Computed values

| crystal | space group | system | theory | cell volume per atom [A^3/atom] | expt. |
|---|---|---|---|---|---|
| β-zirconium | Im-3m | at 0.5 GPa | r2SCAN | 22.8 | Zr (Im-3m) at ambient pressure: volume = 23.72 Å³/atom (diffraction) |
| In3GaO6 | R3 | - | PBEsol | 11.9 | - |